First-principles data

trigonal NbWTiO9 in P3m1 | r2SCAN-L | net moment 0.25 μB per atom
rhombohedral Y2In2AlN5 in R-3m, shear strain of +4.5% between the [0001] and [11-20] directions | PET-MAD-S 1.6 (machine-learned potential) | energy relative to the unstrained cell 7.256 meV/atom | shear stress 4.149 GPa
anatase TiO2 in I41/amd, +4.5% shear strain between [100] and [001] | DFT (PBEsol) | lowest optical phonon at the zone centre (negative if imaginary) 133.6 cm⁻¹ | lattice thermal conductivity across the c axis at 300 K 10.15 W/(m K) [measured: TiO2 (I41/amd): thermal conductivity 13.9 W/(m K) (film, 345 nm, in the basal plane, 295 K, beam-offset time-domain thermoreflectance)]
tetragonal Mg3CuAg2 in P4/mmm, in the unit cell of Mg3AuAg2 | r2SCAN meta-GGA | resistivity from phonons at 300 K (in the basal plane) 4.698 μΩ cm | resistivity from phonons at 300 K (along c) 5.105 μΩ cm | electron-phonon coupling constant λ 0.283 | electrons' mean free path at 300 K 20.59 nm
tetragonal CdCu2Zn4 in I4/mmm | PET-OMAD-S (machine-learned potential) | elastic constant C44 12.21 GPa | Poisson's ratio (Hill average) 0.396 | longitudinal speed of sound in a polycrystal 3.912 km/s | transverse speed of sound in a polycrystal 1.625 km/s | elastic Debye temperature 225.7 K
monoclinic Ca2Cu4Te3Se in Cm | r2SCAN meta-GGA | volume 22.7 Å³ per atom
tetragonal ScAlN2 in P4/nmm | RPA@r2SCAN | energy of formation -1.67 eV per atom
monoclinic CaH4Se2Br2 in C2/m | DFT (PBEsol) | calculated smallest direct gap 3.009 eV
Cs2KRbAg2P2 in Pm | SevenNet-l3i5 (machine-learned potential) | shear modulus (Hill average) 5.96 GPa | Young's modulus (Hill average) 15.71 GPa | highest zone-centre vibration of the computed cell 285.1 cm⁻¹ | Poisson's ratio (Hill average) 0.319 | longitudinal speed of sound in a polycrystal 2.345 km/s | transverse speed of sound in a polycrystal 1.210 km/s
monoclinic Sr2LaTaO6 in C2/m | r2SCAN meta-GGA | volume 15.2 Å³ per atom
tetragonal ThNBr in P4/nmm, (001) biaxial strain, ε = -1.5% | M05 | calculated band gap 4.80 eV
YNi4Al in Cmmm | DFT (PBEsol) | density of states within about 0.2 eV of the Fermi level 0.548 states/eV per atom | shear modulus (Hill average) 74.40 GPa | Young's modulus (Hill average) 192.3 GPa | Drude plasma energy (mean over directions) 3.904 eV | resistivity times mean free path, ρλ (mean over directions) 13.61 10⁻¹⁶ Ω m² | Poisson's ratio (Hill average) 0.292